Computed values

tetragonal YC2 (space group I4/mmm), -1% uniaxial strain along [110] | PBEsol+SOC | atomic volume 13.4 Å3/atom [measured: unstrained YC2 (I4/mmm): volume = 13.95 Å³/atom (diffraction)]
LaMnSiN (space group P4/nmm) | PET-OMat-S (machine-learned potential) | atomic volume 15.7 Å3/atom
AlSiO3 (space group P-31m), +1.5% (0001) biaxial strain | PET-MAD-S 1.6 (machine-learned potential) | atomic volume 11.0 Å3/atom
SrNi2SiGe (space group I4mm) | DFT-PBEsol | atomic volume 16.7 Å3/atom
Pd4Ag (space group R-3m) | EAM (force field) | atomic volume 15.1 Å3/atom
Mo4NiGaC2 (space group P-6m2) | DFT (r2SCAN) | atomic volume 12.9 Å3/atom
SrAuO2 (space group Cmmm) | SevenNet-0 (machine-learned potential) | atomic volume 16.3 Å3/atom
Co6CuAg (space group Pmm2) | DFT (r2SCAN) | atomic volume 11.7 Å3/atom
CuIn3Sb2Se2 (space group P-4m2) | PET-OMAD-S (machine-learned potential) | atomic volume 29.0 Å3/atom
MgBi (space group P63/mmc) | PET-MAD-S 1.6 (machine-learned potential) | atomic volume 27.6 Å3/atom
silver antimony telluride (space group Cmmm) | DFT (r2SCAN) | atomic volume 28.0 Å3/atom [measured: AgSbTe2 (P4/mmm): volume = 27.91 Å³/atom (293 K, diffraction)]
TaRuCo2 (space group I4/mmm), -1.6% (001) biaxial strain | PET-OMat-S (machine-learned potential) | atomic volume 12.8 Å3/atom
Ti3Ga (space group I4/mmm) | DFT (r2SCAN) | atomic volume 16.2 Å3/atom [measured: Ti3Ga (P63/mmc): volume = 16.54 Å³/atom (diffraction)]
V2AuAl (space group I4/mmm) | vdW-DF3-opt1 | atomic volume 14.2 Å3/atom
CoRh3Bi4P4 (space group P1) | DFT (r2SCAN) | atomic volume 19.2 Å3/atom
wolframite-type indium niobate, +1% uniaxial deformation along [010] | DFT (r2SCAN) | atomic volume 12.2 Å3/atom [measured: unstrained InNbO4 (P2/c): volume = 11.96 Å³/atom (diffraction)]